First-principles data

crystal & symmetry & system & theory & remark & result & observed \\
\hline
TiF & R-3m & (0001) in-plane biaxial strain of -1% & DFT-r2SCAN & - & D(E) averaged from about 0.2 eV below to about 0.2 eV above EF 0.316 states/eV per atom; mean Fermi speed 1.784 10⁵ m/s & - \\
GaRuCa2N & P4/mmm & - & DFT-HSE06 & - & bulk modulus K 85 GPa & - \\
LaBaS2F & P4/nmm & (100) in-plane biaxial strain of +1% & revPBE0 & without LO-TO splitting & highest optical phonon frequency at Γ 369 cm^-1 & - \\
In2CdSiN4 & I-42m & external pressure of 5 GPa & MACE-MPA-0 (machine-learned potential) & - & wavenumber of the lowest-lying optical phonon at the Brillouin zone centre (negative if imaginary) 102.3 cm^-1 & - \\
AuGeP2 & I-42d & - & DFT-PBEsol & without LO-TO splitting & highest optical phonon frequency at Γ 356 cm^-1 & - \\
LaScTa2O8 & C2 & -3% biaxial strain in the (100) plane, other dimensions held & DFT-PBEsol & without LO-TO splitting & highest optical phonon frequency at Γ 827 cm^-1 & - \\
Hg7S5Se2 & R3m & - & Stillinger-Weber (force field) & - & shear modulus (VRH average) 22.44 GPa; Hill-averaged Young's modulus 60.20 GPa; elastic tensor component C11 96.26 GPa; elastic tensor component C12 48.66 GPa; elastic tensor component C13 44.90 GPa; elastic tensor component C33 99.16 GPa & - \\
IrMn7 & I4/mmm & - & PBEsol+DMFT & - & computed energy gap 0.00 eV & - \\
ZnAgAu2 & P4mm & - & DFT-r2SCAN & - & D(E) averaged from about 0.2 eV below to about 0.2 eV above EF 0.254 states/eV per atom; mean Fermi speed 11.96 10⁵ m/s; direction-averaged ωp 8.249 eV; intraband plasma energy for polarisation parallel to the basal plane 8.315 eV; c-axis unscreened plasma energy 8.116 eV; directionally averaged resistivity–mean free path product 9.467 10⁻¹⁶ Ω m² & - \\
ordered YHf0.75Zr0.25P & C2/m & - & DFT-HSE06 & - & D(E) averaged from about 0.4 eV below to about 0.4 eV above EF 0.697 states/eV per atom & - \\
SrPbBa2O4 & Cmmm & - & MACE-MPA-0 (machine-learned potential) & - & cell volume per atom 20.0 Å³ per atom & - \\
MgB2C2 & Pnnm & +5.4% shear, axes [010] and [001] & DFT-r2SCAN & - & E_strain 5.587 meV/atom; shear component of the stress tensor 3.592 GPa & - \\
Mn2W & Fd-3m & - & optB86b-vdW & - & cell volume per atom 12.2 Å³ per atom & - \\
GaInBP3 & P3m1 & - & WC & doubtful: it includes the strain energy of another functional's geometry & formation energy -0.02 eV atom⁻¹ & - \\
TaTlBa2O6 & Fm-3m & uniaxial ε_[001] = +1.6%, ε⊥ = 0 & PET-OMat-S (machine-learned potential) & - & E_strain 2.387 meV/atom; applied uniaxial stress (σ > 0 for tension) 2.966 GPa & - \\
Al9WNbHf & Fmm2 & - & SG4 & doubtful: it includes the strain energy of another functional's geometry & formation energy -0.32 eV atom⁻¹ & - \\
PbSiTeO6 & P312 & - & DFT-r2SCAN & - & calculated density 6.471 g/cm^3; average nearest-neighbor distance ⟨dNN⟩ 1.901 Å; length of lattice vector a 4.971 Å; c-axis length 5.502 Å; ⟨d⟩ from the Si site to its 6 NNs 1.802 Å & - \\
MnFr2Cl6 & Fm-3m & - & DFT-PBEsol & - & conduction-band effective mass 1.24 mₑ & - \\
δ′-NbN & P6_3/mmc & uniaxial ε_[0001] = +1.6%, ε⊥ = 0 & DFT-r2SCAN & - & computed energy gap 0.00 eV & unstrained NbN (Fm-3m): band gap = 0 eV (a metal, no gap) \\
ordered Ba0.2Sr0.2Ca0.6Te & Cm & - & DFT-HSE06 & doubtful: it includes the strain energy of another functional's geometry & formation energy -1.88 eV atom⁻¹ & - \\
Ba2CdAl2O6 & C2/m & - & MACE-MPA-0 (machine-learned potential) & - & cell volume per atom 16.4 Å³ per atom & - \\
Na4AgCl5 & R-3m & - & DFT-PBEsol & - & wavenumber of the lowest-lying optical phonon at the Brillouin zone centre (negative if imaginary) 46.12 cm^-1; average high-frequency dielectric constant 2.946; long-wavelength refractive index n∞ averaged over polarisation directions 1.716; double refraction (ne − no) -0.050 & - \\
SnZnO3 & Amm2 & - & vdW-DF-cx & - & cell volume per atom 16.7 Å³ per atom & - \\
Al8YSr3 & P3m1 & fixed Ca3YAl8 cell & OFR2 & - & D(E) averaged from about 0.4 eV below to about 0.4 eV above EF 0.523 states/eV per atom & - \\
stannite SnCdCu2S4 & - & - & MACE-MPA-0 (machine-learned potential) & - & maximum phonon frequency at Γ (simulation cell) 321.5 cm^-1 & - \\
Ga6Ru2Ca3Li & R3m & - & PET-OMat-S (machine-learned potential) & - & bulk modulus K 72 GPa & - \\
AlTiMg2 & P4/mmm & - & MACE-MPA-0 (machine-learned potential) & - & wavenumber of the lowest-lying optical phonon at the Brillouin zone centre (negative if imaginary) 186.3 cm^-1 & - \\
BiBaRb & P6_3/mmc & - & GAM & - & elastic tensor component C44 12.40 GPa; Poisson's ratio (Voigt–Reuss–Hill average) 0.242; polycrystalline longitudinal sound velocity 2.380 km/s; transverse elastic wave velocity in the polycrystal 1.389 km/s; elastic-constant Debye temperature TD 127.1 K & - \\
MgHfAg4 & Cmmm & at 1.5 GPa & DFT-HSE06 & without LO-TO splitting & highest optical phonon frequency at Γ 233 cm^-1 & - \\
Sc2C & P-3m1 & (0001) in-plane biaxial strain of -1% & DFT-HSE06 & without LO-TO splitting & highest optical phonon frequency at Γ 492 cm^-1 & - \\
Ti2CN & P3m1 & - & DFT-PBEsol & - & formation energy -1.45 eV atom⁻¹ & - \\
Cu3PS4 & P-43m & - & PET-OMAD-S (machine-learned potential) & without LO-TO splitting & highest optical phonon frequency at Γ 442 cm^-1 & Cu3PS4 (Pmn21): highest zone-centre phonon = 539 cm⁻¹ (298 K, A' mode, IR and Raman) \\